First-principles data

Sc4Pd5Ag [P4/mmm], (110) surface, 4.7 Å film by r2SCAN -> mean nearest-neighbour (NN) spacing 2.645 Å, extent of the slab's atomic coordinates along the surface normal 2.860 Å, minimum atomic pair distance r_min 2.589 Å
monoclinic InTaO₄ by r2SCAN+D3(BJ)-ATM+SOC -> computed largest gap near EF 4.265 eV, computed electronic gap between occupied and empty levels 4.265 eV
Pt₂Ni₁₂Ge₇ [P6̄, #174], Si-on-Ge substitution (Si_Ge) (site 1 of 3), 1 in 14 by HSE06 (remark: doubtful: it includes the strain energy of another functional's geometry) -> energy of substitution -0.6 eV
CaAg₃Ga₃(010) slab [P2₁/m, #11], 6.5 Å film by PBEsol -> work function φ 3.9 eV
Mg3HfMn2N6 [C2/m] by r2SCAN (remark: not the ground state) -> D_calc 6.290 g/cc, mean nearest-neighbour (NN) spacing 2.076 Å, a 5.205 Å, b-axis length 9.026 Å, length of lattice vector c 5.293 Å, β angle of the conventional unit cell 109.0 deg
MoBiO₄ [Pnc2, #30] by r2SCAN+SOC -> magnetic moment 0.2 Bohr magnetons per atom
In₆P₂As₃Sb [P3m1, #156], neutral In vacancy (V_In) (site 2 of 6), 36-atom cell by HSE06 -> average DOS within approximately ±0.4 eV of the Fermi level 0.444 states/eV per atom
MgZrRuRh [F-43m] by PBEsol -> average DOS within approximately ±0.2 eV of the Fermi level 0.596 states/eV per atom, mean Fermi velocity ⟨vF⟩ 5.041 10⁵ m/s, Hill shear modulus 74.13 GPa, VRH Young's modulus 193.6 GPa, C11 266.3 GPa, C12 116.5 GPa
YAg₂In, (110)-oriented slab, about 10 Å thick by HSEsol -> work function φ 3.9 eV
Zn₇Ga₃ [P1̄, #2], neutral Ga-on-Zn antisite (Ga_Zn) (site 3 of 4), 30-atom cell, Zn-rich by LDA (remark: doubtful: it includes the strain energy of another functional's geometry) -> E_form -0.1 eV
Au₆Si [P4/mmm, #123] by r2SCAN+D4 -> average DOS within approximately ±0.4 eV of the Fermi level 0.302 states/eV per atom
Rb₄Sn₂Te₉I [Cm, #8], close pair by r2SCAN (remark: doubtful) -> defect pairing energy (negative when pairing is favourable) -0.210 eV
1T-PtSe₂, freestanding sheet, 2 layers by LDA+SOC -> computed band gap 0.2 eV; vs experimental value: PtSe2 (1T monolayer, P-3m1): band gap 1.79 eV (monolayer, film, scanning tunneling spectroscopy)
L12 NbRh₃(111) slab, 11.1 Å film by LDA -> computed band gap 0.0 eV
Cu₂SnS₃(010) slab [Imm2, #44], 5.7 Å film by PBEsol -> electron affinity 4.7 eV
2H-ScCuO₂, Hg-on-Cu substitution (Hg_Cu), 1 in 8 by RS-DDH (remark: doubtful) -> computed largest gap near EF 1.162 eV; vs experimental value: undoped ScCuO2 (phase not stated): optical gap 3.3 eV
TiTe [I4₁md, #109], neutral Ti vacancy (V_Ti), 36-atom cell by HSE06 -> computed electronic gap between occupied and empty levels 0.000 eV
BaAuO₂(112̄0) slab [R3̄m, #166], 6.3 Å film by SevenNet-l3i5 (machine-learned potential) -> surface energy σ 0.4 J/m²
LiAuS2 [C2/m], (100) surface, 13.4 Å film by r2SCAN -> ionization potential 6.2 eV
HgSb₂ [P3̄m1, #164], neutral interstitial O atom (Oᵢ), 27-atom cell by r2SCAN -> average DOS within approximately ±0.4 eV of the Fermi level 0.271 states/eV per atom
Hg8SeTe7 [P-42m] by PET-MAD-S 1.6+D3(BJ) (machine-learned potential) -> bulk modulus B 42 GPa
WMoCuAl₉ [P312, #149], neutral Cu-on-Al antisite (Cu_Al) (site 1 of 4), 36-atom cell, from the pure elements by PBEsol -> E_form 0.6 eV
VMo₂CrN₄ [P6̄m2, #187] by r2SCAN -> average DOS within approximately ±0.2 eV of the Fermi level 0.455 states/eV per atom
Fe₃Al [Fm3̄m, #225], Nb-on-Fe substitution (Nb_Fe) (next to 4 Al and 4 Fe), 1 in 24 by r2SCAN (remark: doubtful: it includes the strain energy of another functional's geometry) -> energy of substitution 0.7 eV
SrMg₂Rh₂ [P4/mbm, #127] by rev-vdW-DF2 -> average DOS within approximately ±0.4 eV of the Fermi level 0.523 states/eV per atom
CoNi4 [I4/m], (001) surface, 3.5 Å film by r2SCAN -> surface energy σ 2.5 J/m²
Sc₄FeGa₃(110) slab [P4/mmm, #123], 9.1 Å film by HSE06 (remark: doubtful: it includes the strain energy of another functional's geometry) -> surface energy σ 1.0 J/m²
MgBeSe₂(110) slab [I4̄2d, #122], 10.0 Å film by LDA -> electron affinity 3.4 eV
SrPd₃Ga [P4/nmm, #129] by SCAN (remark: doubtful: it includes the strain energy of another functional's geometry) -> heat of formation -0.7 eV per atom
K2AgAuS2 [C2/m], (010) surface, 9.5 Å film by HSE06 -> computed band gap 3.0 eV
SnSi₂N₄ [Cc, #9], neutral Sn vacancy (V_Sn), 28-atom cell, from the pure elements by r2SCAN (remark: doubtful) -> E_form 6.8 eV
BaIrIn4 [Pmma], Hg substituting for In (next to 2 Ir), 1 in 16 by r2SCAN -> average DOS within approximately ±0.4 eV of the Fermi level 0.403 states/eV per atom